| Crystal | Space group | Case | Theory | Volume per atom [A^3/atom] | lab value |
|---|---|---|---|---|---|
| zinc-blende SnC | - | - | r2SCAN | 16 | - |
| In3N2As | Imm2 | biaxial ε∥ = -2%, (001) plane | SevenNet-l3i5 (machine-learned potential) | 19 | - |
| wurtzite ZnSe | - | - | PW91 | 23 | volume 22.39 Å³/atom (diffraction) |
| SnGe2O6 | C2 | - | PBEsol | 15 | - |
| Cs2SnGeBr6 | P4/m | +0.8% biaxial strain in the (100) plane | SevenNet-l3i5 (machine-learned potential) | 38 | - |
| In5Ga2PAs6 | R3m | biaxial ε∥ = -1.5%, (0001) plane | GFN1-xTB (tight binding) | 26 | - |
| Zr3CN2 | P-3m1 | - | r2SCAN | 12 | - |
| Sr2Pd4As2SbP | P4mm | biaxial ε∥ = +0.8%, (100) plane | PBE | 21 | - |